First-principles data

Na₃VS₂Se₂ (Cmm2)
functional: vdW-DF2
conduction-band effective mass: 2.95 m0

D022 NbAl3 (I4/mmm), -0.5% uniaxial strain along [100]
functional: PBEsol
frequency of the lowest Γ-point optical mode (negative values denote imaginary frequencies): 174.1 cm⁻¹

intermetallic Ni₂AuIn (P4/mmm)
functional: HSE12s
electronic density of states near the Fermi level (within about 0.2 eV): 0.223 states/eV per atom
shear modulus (VRH average): 64.18 GPa
modulus of elasticity (Hill average): 169.2 GPa
elastic modulus C11: 230.6 GPa
elastic modulus C12: 109.7 GPa
elastic modulus C13: 130.8 GPa

NaBrF₂ (P6₃/mmc), under 4 GPa pressure
functional: PET-OMAD-S (machine-learned potential)
remark: without LO-TO splitting
maximum zone-center phonon frequency (no LO-TO splitting): 543 cm⁻¹

L10 IrMn, +2.25% [001] uniaxial strain
functional: SevenNet-l3i5 (machine-learned potential)
maximum zone-centre phonon frequency ω_max of the modelled cell: 192.5 cm⁻¹
strain energy: 4.425 meV per atom
uniaxial stress (+ tensile, − compressive): 4.808 GPa

cesium silver hafnium fluoride CsAgHfF₆ (P312)
functional: PET-MAD-S 1.6 (machine-learned potential)
formation energy from the elements: -3.23 eV/atom

orthorhombic barium silicide, ε_biax = +0.8% in the (010) plane
functional: GW (G₀W₀@r2SCAN)
calculated Eg^dir: 1.579 eV
observed: BaSi2 (Pnma): smallest direct gap 1.39 eV (film, 500 nm, 295 K, direct absorption edge from photocurrent spectrum)

lutetium silver oxide Lu₃AgO₆ (P2/m)
functional: rMS-RPBEl
remark: doubtful
reciprocal of the direction-averaged inverse hole effective mass: 2.008 m0